Calculated properties

tetragonal copper chromite (CuCr2O4) in I41/amd by r2SCAN+rVV10 → spin polarization ratio near the Fermi energy 99.77 %, maximum site-projected spin moment 2.458 μB [experimental value: ordered moment 2.61 μB (for Cr, the total of its ferrimagnetic and antiferromagnetic components, at 2 K, by neutron diffraction, on a powder)]
cubic O6 Pt1 Ra2 Sc1 in Fm-3m, Ir substitutional on Pt (IrPt), 1 in every 4 substituted by LDA (remark: doubtful) → spin polarization ratio near the Fermi energy 3.36 %, net spin magnetic moment per cell 2.661 μB
monoclinic Hf2 N6 Ti3 V1 in Pm, O substitutional on N (O_N) (next to 2 Hf, 2 Ti and 2 V), 1 in every 12 substituted by r2SCAN → spin polarization ratio near the Fermi energy 2.93 %
hexagonal Co7 Fe1(11-20) surface in P-6m2, film 6.1 angstroms in thickness by HSE06 → spin polarization ratio near the Fermi energy 11.64 %, maximum site-projected spin moment 3.315 μB
tetragonal Ni1 Ti4 Zn1(110) surface in P4/mmm, film 8.4 angstroms in thickness by HSE06 (remark: doubtful: the cells may be in different spin or electronic states, so their differences needn't come from the stated change) → spin polarization ratio near the Fermi energy 1.62 %
orthorhombic Ga1 Mg1 O4 V1 in Imma, Ni substitutional on vanadium (Ni_V), 1 in every 4 substituted by r2SCAN → spin polarization ratio near the Fermi energy 100 %, net spin magnetic moment per cell 7 μB, maximum site-projected spin moment 1.653 μB
tetragonal Cs1 F6 Ni2 in I41/amd, neutral F monovacancy (VF), periodic cell with 36 atoms by HSE06 → spin polarization ratio near the Fermi energy 99.98 %, net spin magnetic moment per cell 13 μB
B11 TiAu, Co substitutional on Ti (CoTi), 1 in every 16 substituted by HSE06 → spin polarization ratio near the Fermi energy 1.34 %, net spin magnetic moment per cell 3.051 μB, maximum site-projected spin moment 2.149 μB
L21 DyAg2In(110) surface, film 4.9 angstroms in thickness by TASK → spin polarization ratio near the Fermi energy -58.19 %, maximum site-projected spin moment 4.544 μB
monoclinic Co5 Mo1 Ti6 in C2/m, Ir substitutional on Co (IrCo) (site 2 of 3), 1 in every 15 substituted by r2SCAN → spin polarization ratio near the Fermi energy 55.12 %, maximum site-projected spin moment 1.366 μB
MnPt3 in P63/mmc, (0001) surface, 11.2 Å film by r2SCAN (remark: doubtful) → spin polarization ratio near the Fermi energy 5.94 %
Pt5Pd in P4/mmm, Fe substituting for Pd, 1 in 4 by HSE06 → spin polarization ratio near the Fermi energy -51.24 %, maximum site-projected spin moment 3.823 μB
cubic Eu1 Hg1(110) surface in Pm-3m, film 10.7 angstroms in thickness by r2SCAN → spin polarization ratio near the Fermi energy 27.56 %, maximum site-projected spin moment 7.023 μB
orthorhombic Fe5 Ni3 Pd1 Pt1(010) surface in Amm2, film 5.4 angstroms in thickness by BLYP (remark: doubtful) → spin polarization ratio near the Fermi energy -68.13 %
Sr2FeNiO6 in Fm-3m, Cu substituting for Fe, 1 in 4 by HLE17 (remark: doubtful) → spin polarization ratio near the Fermi energy -52.16 %, net spin magnetic moment per cell 17.88 μB
tetragonal Ir1 N2 Sn1 Sr5 in P4/mmm by r2SCAN (remark: not the ground state) → spin polarization ratio near the Fermi energy 2.08 %, maximum site-projected spin moment 0.794 μB